DFT results

1. SnIn (No. 164), 2 + 2 superlattice: HSE06 hybrid DFT theoretical bandgap energy 0.0 eV; vs observed: SnIn (phase not stated): band gap = 0 eV (a metal, no gap)
2. CuMn (No. 51), 2 + 2 superlattice: DFT (PBEsol) theoretical bandgap energy 0.0 eV
3. ordered TiIrSi0.5Ge0.5 (No. 187): HSE06 hybrid DFT theoretical bandgap energy 0.0 eV
4. InHSe (No. 2): HSE06+D3 theoretical bandgap energy 2.1 eV
5. LiTaFeSn (F-43m): HLE16 theoretical bandgap energy 0.8 eV
6. ordered MgSnSb0.5P0.5As (No. 1), 1 + 1 superlattice: HSEsol theoretical bandgap energy 1.1 eV
7. AlB2-type magnesium diboride (No. 191): DFT (PBEsol) theoretical bandgap energy 0.0 eV; vs observed: band gap = 0 eV (a metal, no gap)
8. Pt3Ni3Cu2Rh2Ta2 (No. 160), 1 + 1 superlattice: HSE06 hybrid DFT theoretical bandgap energy 0.0 eV
9. Ga2TiCd (No. 123): HSE06 hybrid DFT theoretical bandgap energy 0.0 eV
10. SnAt2, freestanding sheet, two layers, parallel, At over At: HSE06 hybrid DFT theoretical bandgap energy 1.9 eV
11. CaAsH (No. 160): GLLB-SC theoretical bandgap energy 1.5 eV
12. HgAsP (No. 24): DFT (PBEsol) theoretical bandgap energy 0.0 eV
13. FeRhZr4 (No. 97): r2SCAN meta-GGA theoretical bandgap energy 0.0 eV
14. Li2SiS3 (Cc): r²SCAN50 theoretical bandgap energy 6.8 eV
15. RuPt5 (No. 65): revTPSS theoretical bandgap energy 0.0 eV
16. ZnSnGePBi (No. 1): v2-sregTM theoretical bandgap energy 0.0 eV